With DFT-PBEsol, we obtain for orthorhombic caesium lead bromide (+2% strain applied along the [100] axis) a harmonic mean of the directional hole effective masses of 1.444 m_0, a strain-induced change in total energy of 0.468 meV/atom and a uniaxial stress (+ tensile, − compressive) of 0.211 GPa. Measurements on unstrained CsPbBr3 (Pnma) find a hole mass of 0.24 m_e (single crystal, angle-resolved photoelectron spectroscopy). Calculations on AuCu3-type Ga$_3$Lu with DFT-r2SCAN (remark: doubtful) yield a mean Fermi velocity ⟨v$_F$⟩ of 8.304 10⁵ m/s. Calculations on Ba$_4$O$_6$Pd (R$\bar{3}$c, rhombohedral) (biaxial ε$_∥$ = +0.8%, (10$\bar{1}$0) plane) with DFT-PBE yield a harmonic mean of the directional hole effective masses of 1.421 m_0, a strain-induced change in total energy of 0.808 meV/atom and an average in-plane stress (σ$_{xx}$ + σ$_{yy}$)/2 (tensile > 0) of 1.064 GPa. With DFT-PBE, we obtain for a nanosheet of ordered In$_{0.75}$Ga$_{0.25}$Te (under an in-plane biaxial strain of +4.5%) a m$_e$* of 0.14 m_0. With GFN1-xTB (tight binding), we obtain for ordered Sn$_{0.4375}$Ge$_{0.125}$Si$_{0.4375}$ (P3m1, trigonal) (under 4 GPa) an average volume per atom of 25.2 Å^3/atom. Calculations on BaCaHf$_2$O$_6$ (Pmm2, orthorhombic) with CHGNet 0.3.0 (machine-learned potential) yield a bulk modulus B$_0$ of 139 GPa. Calculations on SnGe (P2/c) with DFT-r2SCAN (remark: doubtful: it includes the strain energy of another functional's geometry) yield a heat of formation of 0.28 eV per atom. Calculations on Mn$_4$Mo$_6$Ru$_5$ (P4$_2$/mnm, tetragonal) with DFT-PBE yield an average volume per atom of 14.5 Å^3/atom. With DFT (LDA), we obtain for indium(II) sulfide (InS) (P$\bar{6}$m2, hexagonal) a softest optical mode frequency at q = 0 (negative if unstable) of 23.81 cm-1. With DFT-r2SCAN, we obtain for MoN$_3$TaW (R3, rhombohedral) (biaxial ε$_∥$ = -1.5%, (0001) plane) a computed band gap of 0.00 eV. Calculations on HfO$_9$Pb$_3$Ti$_2$ (Cmmm, orthorhombic) (under 8 GPa) with DFT-r2SCAN yield a harmonic mean of the directional hole effective masses of 0.460 m_0. Calculations on Ge$_2$PdPt$_3$Si$_2$ (Pm, monoclinic) (+1.6% strain applied along the [001] axis) with DFT-PBEsol yield a density of states within about 0.2 eV of the Fermi energy of 0.255 states/eV per atom, a strain-induced change in total energy of 1.693 meV/atom and a uniaxial stress (+ tensile, − compressive) of 2.398 GPa. With BLYP, we obtain for Cu$_3$Sn (Pmmn, orthorhombic) a density of states within about 0.2 eV of the Fermi energy of 0.288 states/eV per atom. With DFT-PBEsol, we obtain for GeMnTe$_4$Tl$_2$ (I$\bar{4}$2m, tetragonal) (biaxial ε$_∥$ = -2.4%, (001) plane) a net magnetic moment μ of 0.00 μB/atom. With r2SCAN+D3(BJ)-ATM, we obtain for H$_6$Li$_2$O$_{10}$SSe (P1, triclinic) (remark: doubtful: this method may have relaxed the cell to another structure than the given one) a m$_e$* of 0.84 m_0. Calculations on ZrPtNi2Si4 (Pm) (+4.5% shear strain between [010] and [001]) with MACE-MPA-0 (machine-learned potential) yield a strain-induced change in total energy of 4.043 meV/atom and a shear stress σ$_s$ of 1.927 GPa. Calculations on C$_5$Nb$_2$V$_2$W (R$\bar{3}$m, rhombohedral) with DFT-PBEsol yield an average volume per atom of 10.0 Å^3/atom. With DFT-PBE, we obtain for rock-salt nickelous oxide (remark: not the ground state; doubtful) an average volume per atom of 9.5 Å^3/atom. In experiments on NiO (Fm-3m), the volume is 9.12 Å³/atom (diffraction). With DFT-PBEsol, we obtain for La2IrCuSb4 (P-4m2) an average volume per atom of 24.4 Å^3/atom. Calculations on manganese thiophosphate (MnPS$_3$) (C2/m, monoclinic) with DFT-HSE06 yield a computed minimum direct energy gap of 2.861 eV and a largest on-site spin moment of 4.444 μB. When MnPS3 (C2/m) is measured, the optical gap is 2.94 eV (with localised transitions between d levels at lower energies, at 5 K) and the ordered moment is 4.43 μB (monoclinic layered, antiferromagnetic, for Mn, neutron powder diffraction). With DFT (LDA), we obtain for ordered Hf$_{0.25}$Zr$_{0.75}$O$_2$ (Pm, monoclinic) a computed band gap of 4.20 eV. Calculations on a nanosheet of AlInSTe$_2$ with DFT-PBE yield a heat of formation of -0.38 eV per atom. With DFT-HSE06, we obtain for a nanosheet of S$_2$Se$_4$Sn$_3$ (remark: doubtful) an ionization potential (IP) of 6.49 eV. Calculations on IrPt (Pm$\bar{3}$m, cubic) with LAK yield a density of states within about 0.2 eV of the Fermi energy of 1.367 states/eV per atom and a mean Fermi velocity ⟨v$_F$⟩ of 4.026 10⁵ m/s. With DFT-r2SCAN, we obtain for H$_4$Li$_2$Ni (I4/mmm, tetragonal) a bulk modulus B$_0$ of 34 GPa. With PET-MAD-S 1.6 (machine-learned potential), we obtain for C$_4$Ge$_2$Si$_3$Sn$_3$ (P3m1, trigonal) (under 5 GPa) an average volume per atom of 15.6 Å^3/atom. Calculations on scandium orthoniobate (ScNbO$_4$) (P$\bar{4}$m2, tetragonal) (under 3 GPa) with DFT-PBEsol (remark: without LO-TO splitting) yield a highest-frequency Γ mode without LO–TO splitting of 670 cm-1. Calculations on Bi2FeAlO6 (Amm2) with DFT-PBE (remark: not the ground state) yield a largest on-site spin moment of 3.219 μB. Calculations on tungsten(VI) sulfide (WS$_3$) (Pm$\bar{3}$m, cubic) (biaxial ε$_∥$ = +2.4%, (111) plane) with GFN1-xTB (tight binding) yield a softest optical mode frequency at q = 0 (negative if unstable) of -81.56 cm-1. With DFT-r2SCAN, we obtain for magnesium telluride (MgTe) (Fm$\bar{3}$m, cubic) (biaxial ε$_∥$ = +1%, (001) plane) an average volume per atom of 26.7 Å^3/atom. When unstrained MgTe (P63mc) is measured, the volume is 33.00 Å³/atom (diffraction). With DFT-PBE, we obtain for AlYO3 (P3m1) a Debye temperature from elastic constants of 445.4 K. With DFT-PBEsol, we obtain for ordered Hf$_{0.75}$Zr$_{0.25}$O$_2$ (C222, orthorhombic) a heat of formation of -3.62 eV per atom.